First-principles data

In the lab, Y (P63/mmc) shows a volume of 33.18 Å³/atom (diffraction). With SCAN, we obtain for hcp Y an atomic volume of 33.2 Å3/atom.
Calculations on Pd12V2TiTa in I4/mmm with GGA-PBEsol yield an atomic volume of 14.5 Å3/atom.
Calculations on C3H5AuIN in P21/m with SevenNet-l3i5+D3(BJ) (machine-learned potential) (remark: doubtful: it relaxed to a cell whose proportions differ from the given one's by over 8%) yield a lowest zone-center optical phonon frequency (negative if imaginary) of -65.02 cm-1.
With HSE06, we obtain for TiVRh in P2/c a D(E) averaged from about 0.4 eV below to about 0.4 eV above E_F of 0.612 states/eV per atom.
With r²SCAN, we obtain for Pt6MnZn5 in Immm (remark: not the ground state) a bulk modulus of 193 GPa.
Calculations on MoSnSSe3 in Pm with r2SCAN+rVV10 (remark: doubtful: the average over energy may be far from the value at the Fermi level itself, and can even change the other way) yield a D(E) averaged from about 0.2 eV below to about 0.2 eV above E_F of 0.308 states/eV per atom.
Calculations on HfZrS3Se in Pm with LDA (remark: doubtful) yield an electron band mass of 0.58 m_0.
Calculations on Al3CrCd2O8 in R-3m (+3.38% shear strain between [11-20] and [0001]) with HSE06 yield a net magnetic moment μ of 0.21 μ_B/atom.
In experiments on V2N (P-31m), the formation enthalpy is -264.5 kJ/mol, or -0.9138 eV/atom (298 K). Calculations on V2N in P42/mnm with r²SCAN yield a formation energy from the elements of -1.00 eV atom⁻¹.
Calculations on Al4AsSb3 in I-42m with vdW-DF-C09 yield a lowest zone-center optical phonon frequency (negative if imaginary) of 66.08 cm-1.
Calculations on PbZr4C2Se in P-6m2 with GGA-PBEsol yield an elastic stiffness coefficient c33 of 255.8 GPa, an elastic stiffness coefficient c44 of 99.07 GPa, a Poisson's ratio from the Hill-averaged bulk and shear moduli of 0.232, an isotropic aggregate V_P of 5.658 km s⁻¹, a shear sound speed (polycrystalline) of 3.341 km s⁻¹ and a θ_D from the mean sound velocity of 427.9 K.
With r²SCAN, we obtain for Ca2BiTaO6 in C2/m a mass per unit volume of 6.718 g/cc, an average nearest-neighbour interatomic distance of 2.096 Å, a length of lattice vector a of 9.912 Å, a lattice parameter b of 5.856 Å, a cell parameter along the c axis of 5.782 Å and a conventional unit cell angle β of 123.5 °.
Calculations on GaNbF8 in Cmmm with GGA-PBEsol yield a lowest zone-center optical phonon frequency (negative if imaginary) of 35.92 cm-1, an average high-frequency dielectric constant of 2.543 and an isotropically averaged refractive index n(λ → ∞) of 1.595.
With PBEsol+SOC, we obtain for Sn3NiFe2 in Cmmm a net magnetic moment μ of 0.51 μ_B/atom.
With HSE06+BSE, we obtain for SrGeSb2O8 in C2/m a binding energy of the first direct exciton of 0.752 eV, a spectral position of the lowest-energy bright exciton of 2.967 eV and a n at 589 nm including e–h interaction of 2.019.
Calculations on Hg3MgS2Se2 in R3m (on the lattice of MgPb3S2Se2) with OFR2 (remark: doubtful: the gap is so narrow that the bands may be crossed or inverted) yield a calculated bandgap energy of 0.12 eV.
Calculations on Sr3N2 in C2/m (-3% uniaxial strain along [100]) with GGA-PBEsol yield an atomic volume of 20.8 Å3/atom.
Calculations on In2S in C2/m with HSE06 yield a calculated bandgap energy of 0.00 eV.
Calculations on NpSi in P21/m (+4.5% biaxial strain in the (100) plane, other dimensions held) with MS-B86bl yield a net magnetic moment μ of 0.00 μ_B/atom.
With r2SCAN+rVV10, we obtain for MnGeCl4 in C2/m an isotropic shear modulus μ (Hill approximation) of 11.86 GPa, a Hill-averaged Young's modulus of 30.31 GPa, a max. atomic spin moment m_s of 4.564 μB and a Poisson's ratio from the Hill-averaged bulk and shear moduli of 0.278.
Calculations on Ca2SrBaAs2O in I4mm with DSH yield a calculated smallest valence-to-conduction band gap at the same k-point of 1.618 eV.
Calculations on Mn2CoS2O4 in Cm (+1.6% uniaxial strain along [010], other dimensions held) with LDA yield a D(E) averaged from about 0.2 eV below to about 0.2 eV above E_F of 0.420 states/eV per atom, a degree of spin polarisation around E_F of 72.31 % and a max. atomic spin moment m_s of 2.681 μB.
With OFR2, we obtain for RhIrMoAl in Pmmm an atomic volume of 14.3 Å3/atom.
With r²SCAN, we obtain for Mo3WN4 in C2/m (+1% uniaxial strain along [001]) a distance from N to its farthest first-shell neighbor of 2.234 Å and a strain averaged over the two transverse directions of -0.229 %.
Calculations on C3H3BrN2S3 in P21/m (-1.5% biaxial strain in the (001) plane) with rVV10 yield an atomic volume of 15.6 Å3/atom.
With PBE0, we obtain for Al3In2As3Sb2 in Imm2 a calculated smallest valence-to-conduction band gap at the same k-point of 1.689 eV.
Calculations on Cd4SrO5 in C2/m (on the lattice of SrCa4O5) with HSE06 yield a calculated smallest valence-to-conduction band gap at the same k-point of 1.608 eV.
With r²SCAN, we obtain for Ba2Cd4Si3GeO14 in Pm an atomic volume of 16.1 Å3/atom.
Calculations on Hf2FeN in R-3m with PBEsol+SOC yield a net magnetic moment μ of 0.24 μ_B/atom.
With GGA-PBEsol, we obtain for AlInB2N4 in P3m1 (remark: doubtful) an average high-frequency dielectric constant of 6.638 and an isotropically averaged refractive index n(λ → ∞) of 2.576.
With r²SCAN, we obtain for PtPdRb2O4 in Amm2 (-2.4% biaxial strain in the (100) plane) a distance from O to its farthest first-shell neighbor of 1.970 Å and a strain along the (100) plane normal of 0.646 %.
With LDA, we obtain for In4PSb3 in R3m (-0.75% uniaxial strain along [0001]) a D(E) averaged from about 0.2 eV below to about 0.2 eV above E_F of 0.054 states/eV per atom.